DFT results

| compound | space group | case | method | remark | result | expt. |
|---|---|---|---|---|---|---|
| ordered Si0.5Ge0.5 | Imm2, #44 | - | PBE+SOC | - | calculated E_g 0.42 eV | Si0.5Ge0.5 (alloy, amorphous): optical gap 1.43 eV (film, hydrogenated a-Si,Ge:H, about 50 at.% Ge, magnetron sputtered, Tauc plot) |
| spinel Y2CdSe4 | - | - | MACE-MPA-0 (machine-learned potential) | without LO-TO splitting | top zone-centre optical mode 205 cm-1 | - |
| ordered CaTi0.5Zr0.5O3 | P4/mmm, #123 | - | GGA-PBE | - | calculated E_g 2.41 eV | - |
| MnSbO3 | R3m, #160 | (0001)-plane biaxial strain: -3% | GGA-PBEsol | doubtful | mean density of states in a window of roughly ±0.2 eV centred on E_F 0.151 states/eV per atom; spin polarization near the Fermi level 74.13 %; strain energy per atom 19.12 meV per atom | - |
| Al6N5As | R32, #155 | - | rVV10 | - | formation energy from the elements -0.75 eV per atom | - |
| SiZrO4 | Cmmm, #65 | - | DFT-LDA | - | volume 10.1 Å³/atom | SiZrO4 (I41/amd): volume 10.86 Å³/atom (diffraction) |
| AlB3N4 | Imm2, #44 | at 2 GPa | PBE+D3(BJ) | doubtful | hole effective mass (harmonic mean over directions) 1.125 m₀ | - |
| Pb3SiS8 | R-3m, #166 | +1.6% biaxial (0001) strain at constant perpendicular cell length | PET-MAD-S 1.6 (machine-learned potential) | - | strain energy per atom 2.912 meV per atom; average in-plane normal stress (+ tensile, − compressive) 1.162 GPa | - |
| ScSn3As4 | Pm-3m, #221 | - | GGA-PBE | - | K_0 70 GPa | - |
| Sc4In4AlGaN10 | Pm | - | GGA-PBEsol | - | unit-cell parameter a 5.520 angstrom; lattice constant b 3.186 angstrom; lattice constant c 12.94 angstrom; calculated density 6.457 g/cm³; mean nearest-neighbour distance 2.211 angstrom; lattice parameter β (conventional cell) 98.18 degrees | - |
| PdCuAuBi | F-43m, #216 | at 5 GPa | PET-OMAD-S (machine-learned potential) | - | volume 16.7 Å³/atom | - |
| GeSe | - | 2D sheet, +0.75% in-plane biaxial strain | PET-OMat-S (machine-learned potential) | doubtful: it relaxed to a cell whose proportions differ from the given one's by over 8%; without LO-TO splitting | top zone-centre optical mode 242 cm-1 | - |
| K2PO3F | Pnma, #62 | -1.2% uniaxial strain parallel to [100] | r²SCAN | doubtful | hole effective mass (harmonic mean over directions) 3.417 m₀ | - |
| ordered Al0.5Ga0.5As | Cm, #8 | - | r²SCAN | doubtful: it includes the strain energy of another functional's geometry | total energy with respect to the Pm-ordered phase -0.131 meV per atom | - |
| ordered AlAs0.5Sb0.5 | P-4m2, #115 | +1% uniaxial strain parallel to [110] | GGA-PBEsol | - | unit-cell parameter a 4.198 angstrom; lattice constant c 5.898 angstrom; calculated density 4.004 g/cm³; mean nearest-neighbour distance 2.535 angstrom; minimum first-shell distance around Sb 2.630 angstrom; maximum first-shell bond length around antimony 2.630 angstrom | - |
| MgAg | P3m1, #156 | - | EAM (force field) | - | K_0 61 GPa | MgAg (Pm-3m): bulk modulus 66 GPa |